Calculated properties

* Hg4MnSe4Te in I-4: PBEsol E_f -0.19 eV atom⁻¹
* Hf4Mn2Fe3Co3 in R-3m: HSE06 electronic density of states near the Fermi level (within about 0.4 eV) 0.350 states/eV per atom, spin polarisation of the electronic states near the Fermi level 5.50 %, largest on-site spin moment 3.192 μB
* Hf3Ta2C3N2 in I4/mmm: SevenNet-0 (machine-learned potential) Voigt–Reuss–Hill shear modulus 125.5 GPa, modulus of elasticity (Hill average) 327.7 GPa, elastic modulus C11 448.2 GPa, elastic modulus C12 257.0 GPa, elastic modulus C13 149.0 GPa, elastic modulus C33 528.2 GPa
* double perovskite NaLa2TaO6, -1.5% biaxial strain parallel to (001): HSE06 theoretical minimum direct energy gap 5.903 eV, E(ε) − E(0) 4.345 meV per atom, mean in-plane stress σ∥ (positive = tensile) -3.069 GPa
* hcp Ru in P63/mmc: PBEsol mean atomic volume 13.3 Å³/atom [measured: volume = 13.55 Å³/atom (diffraction)]
* LaY2O4I in P4/mmm: r2SCAN0 theoretical minimum direct energy gap 4.261 eV
* GdI3O9 in P21/c: revPBE0 largest on-site spin moment 6.842 μB
* Zn2Al3GaTe8 in C2: PBEsol0 theoretical minimum direct energy gap 3.027 eV
* Ti3Co3RuAl in C2221, under +4.5% shear between [100] and [010]: r2SCAN (remark: doubtful) E(ε) − E(0) 8.964 meV per atom, shear component of the stress tensor 4.816 GPa
* In2O3 in P63mc, at 12 GPa: mBEEF reflectivity R(λ = 589 nm) 17.46 %, refractive index at 589 nm 2.320, k at 589 nm 0.469, refractive index at 193 nm 2.000, k at 193 nm 0.816 [measured: In2O3 (Ia-3) at ambient pressure: refractive index = 1.958]
* HfZr2Ga4 in Immm: r2SCAN E_f -0.60 eV atom⁻¹
* Mo4SeTe7 in P3m1, (0001) in-plane biaxial strain of -3.6%, no out-of-plane cell relaxation: PBE0@PBE theoretical Eg 1.61 eV
* Pt7GeSi6 in P4/mmm, on the lattice of Co7GeSi6: BEEF-vdW electronic density of states near the Fermi level (within about 0.4 eV) 0.243 states/eV per atom
* SrMnIn3 in Pm-3m: HSE06 largest on-site spin moment 3.693 μB
* Ta5Mn4Fe in P4/mmm, pressure: 16 GPa: r2SCAN theoretical Eg 0.00 eV
* YCuSnS3 in P21/m, +3% biaxial strain parallel to (001): HSE06 mean atomic volume 22.9 Å³/atom